DFT results

Mo1 Re1 S2 Te2 in Imm2, biaxially strained by -1.2% in the (001) plane by r2SCAN+rVV10 → D(E) averaged from about 0.4 eV below to about 0.4 eV above EF 0.380 states/eV per atom
Hg3Zn2Se2Te3 in R3m, +2.4% uniaxial strain along [11-20] by PET-OMAD-S (machine-learned potential) → volume 29.8 A^3/atom
MnAg in Pm-3m by PBE (remark: not the ground state) → formation energy 0.17 eV atom⁻¹
O2 Sn1 Sr1 in P4mm by LDA → average electron effective mass 0.82 mₑ
H1 Ta1 V1 in Cm, -3% equibiaxial strain in (001), other strain components zero by PBEsol → calculated band gap 0.00 eV
Ca4PBiO in I4mm by PBE → formation energy -1.60 eV atom⁻¹
As1 B1 Ga1 P1 in R3m by r2SCAN+rVV10 → lattice parameter a 3.609 angstrom, cell parameter along the c axis 17.89 angstrom, crystal density 4.602 g/cc, mean NN distance 2.093 angstrom, shortest As nearest-neighbour distance 2.188 angstrom, maximum distance from As to its first-shell neighbors 2.430 angstrom
Al3P2Sb in P3m1 by PBE → shear modulus (VRH average) 38.86 GPa, Hill-averaged Young's modulus 97.81 GPa, elastic stiffness c11 125.0 GPa, elastic stiffness c12 40.20 GPa, elastic stiffness c13 34.38 GPa
Cu1 Ge1 Se1 Te1 in P4/mmm by PBEsol (remark: without LO-TO splitting) → highest Γ-point phonon frequency 149 cm⁻¹
Mo1 S7 Te1 W3, 2D slab, ε_biax = -1.2% in plane by PBE (remark: doubtful) → E_vac − E_VBM 5.20 eV
Re1 Te2 in Pa3̄, biaxially strained by +0.8% in the (110) plane by CHGNet 0.3.0 (machine-learned potential) → volume 23.8 A^3/atom
Ni2 O4 Pd1 Pt1 in C2/m, biaxially strained by +1.2% in the (100) plane by MACE-MPA-0 (machine-learned potential) → volume 11.5 A^3/atom
F2 O9 Pb2 Ti4 in C2/m by PBEsol → lattice parameter a 14.73 angstrom, unit-cell edge length b 3.804 angstrom, cell parameter along the c axis 10.25 angstrom, crystal density 6.244 g/cc, mean NN distance 1.983 angstrom, β (conventional cell) 133.1 deg; vs observed: a = 14.63, b = 3.83 Å (powder, synchrotron X-ray Rietveld refinement, on the paper's own axes)
Pb1 S6 Zn5 in P3m1 by PBE0@PBE → calculated direct gap Eg,dir 2.597 eV
Cr2 Ni2 O7 Rb2 in P3̄1m by PBE+U → formation energy -1.66 eV atom⁻¹
δ′-NbN in P63/mmc, at 10 GPa by vdW-DF-cx → volume 10.3 A^3/atom; vs observed: NbN (P63/mmc) at ambient pressure: volume = 10.55 Å³/atom (diffraction)